Computed values

Ru2CaP2 (I4/mmm)
functional: PBEsol, quasi-harmonic to first order
mean linear thermal expansion at 300 K by PBEsol: 11.2 10⁻⁶/K
mean linear thermal expansion from 300 to 1000 K by PBEsol: 11.9 10⁻⁶/K
mean Grüneisen parameter at 300 K by PBEsol: 1.58
thermal pressure coefficient at 300 K by PBEsol: 3.70 MPa/K

Al6Si4Sb (R-3c)
functional: DFT (PBEsol)
net moment: 0.00 μB/atom

NiSiSe (Pca2_1)
functional: r²SCAN+rVV10
lowest optical vibration: 131 cm⁻¹
highest vibration at Γ, with the longitudinal shift: 417 cm⁻¹

IrGdLiH6 (F-43m)
functional: DFT (r2SCAN)
density: 7.08 g/cm³
energy above competing phases: 29 meV/atom
cohesive energy: 3.52 eV/atom
states at Fermi level: 0.20 per eV per atom

c-sodium tetrathiophosphate
functional: DD-RSH-CAM
calculated band gap: 4.49 eV
expt.: Na3PS4 (P-421c): band gap 4.05 eV (powder, UV-vis diffuse reflectance)

scheelite lanthanum orthoniobate
functional: r²SCAN, of the electrons alone, at long wavelengths
refractive index: 2.080
birefringence: 0.049
expt.: LaNbO4 (fergusonite, C2/c): refractive index 2.077 (single crystal, least principal value)

SbTe (Fm-3m)
functional: DFT (r2SCAN)
energy of formation: 0.05 eV/atom

CsCl-type CuPd
functional: DFT (r2SCAN)
plasma energy in r2SCAN: 5.99 eV
resistivity at 300 K of a square wire 8 nm wide in r2SCAN: 21.6 μΩ cm
phonon-limited resistivity at 77 K by Ziman's formula in r2SCAN: 0.62 μΩ cm
rise of the phonon-limited resistivity with temperature at 300 K in r2SCAN: 0.36 % per K
Drude lifetime of the electrons at 300 K in r2SCAN: 36.7 fs
ratio of the highest to the lowest resistivity by direction in r2SCAN: 1